First-principles data

formula & symmetry & system & theory & remark & result & experiment \\
\hline
β-GaN & - & under an applied pressure of 1.5 GPa & HSEsol & - & calculated direct band gap 2.661 eV & GaN (β, F-43m) at ambient pressure: band gap = 3.23 eV (300 K, direct) \\
A15 Ta3Au & - & - & PBE & - & electronic DOS in a window of about ±0.2 eV centered on the Fermi energy 1.482 states/eV per atom & - \\
spinel MgIn2O4 & Fd-3m & - & MACE-MPA-0 (machine-learned potential) & without LO-TO splitting & ω_max(Γ) 566 cm⁻¹ & - \\
PbSi5N8 & R-3m & +0.75% isotropic strain within the (0001) plane & PBE & - & strain-induced change in total energy 1.736 meV per atom; half-trace of the in-plane stress tensor (compression negative) 4.381 GPa & - \\
ordered MoSe0.5Te1.5 & P3m1 & -0.5% isotropic strain within the (0001) plane & rev-vdW-DF2 & - & strain along the (0001) plane normal 0.280 % & - \\
ZrNiSn half-Heusler & - & - & PBEsol & - & lattice parameter a 6.070 Å; theoretical density 7.978 g/cm³; average nearest-neighbor distance 2.628 Å; minimum first-shell coordination distance d_min of Sn 2.628 Å; distance from tin to the furthest atom in its first coordination sphere 2.628 Å & a = 6.113 Å (high-resolution synchrotron powder diffraction), density = 7.81 g/cm³ (MgAgAs type, X-ray density, X-ray powder diffraction) \\
SiGe & Pm & - & GFN1-xTB (tight binding) & - & minimum optical phonon frequency ω_min at the Γ point (imaginary modes negative) 56.19 cm⁻¹ & - \\
ordered AlP0.2As0.8 & R3m & +1% (0001) biaxial strain, out-of-plane dimension fixed & vdW-DF-cx & - & effective mass of electrons 0.33 m_0 & - \\